Calculated properties

We ran GGA-PBEsol on monoclinic ordered Hf0.25Zr0.5Ti0.25O2 in #8 ((010)-plane biaxial strain: +1.5%, cell clamped out of plane) and found that its computed electronic band gap is 2.8 eV.

When monoclinic GeSSe in #12 is calculated with PBE+D3(BJ), the B_0 is 39 GPa.

We ran GW (G0W0 from PBE) on tetragonal scandium niobate in #115 (P = 3 GPa) and found that its computed smallest direct gap is 3.254 eV. Experiment gives ScNbO4 (monoclinic wolframite-type, P2/c) at ambient pressure a band gap of 4.8 eV (powder, UV-vis diffuse reflectance).

When CoCuAl2 in P2/m is calculated with MACE-MPA-0 (machine-learned potential), the B_0 is 130 GPa.

When rhombohedral TiMg2SiO6 in #146 (uniaxial [0001] strain of +1%) is calculated with GGA-PBE, the cell parameter a is 4.955 angstrom, the c-axis lattice parameter is 13.86 angstrom, the density is 3.729 g/cm^3, the average nearest-neighbour interatomic distance is 1.874 angstrom, the shortest Ti nearest-neighbour distance is 1.899 angstrom and the distance from titanium to the furthest atom in its first coordination sphere is 2.063 angstrom.

When a sheet of ordered HfTe1.5S1.5 (+2% in-plane biaxial strain) is calculated with GGA-PBEsol, the density of states within about 0.2 eV of the Fermi energy is 0.210 states/eV per atom, the strain energy is 4.598 meV atom⁻¹ and the avg. in-plane σ_2D (tension > 0) is 1.323 N/m.

When 4H-silicon carbide is calculated with GLLB-SC, the hole effective mass m_h* harmonically averaged over directions is 0.741 m_0. Experiment gives it a hole mass of 1 m_e (4H, 300 K).

We ran r²SCAN+rVV10 on BaPbTi2O6 in P4/mmm (remark: doubtful) and found that its electron effective mass m* is 0.68 m_0.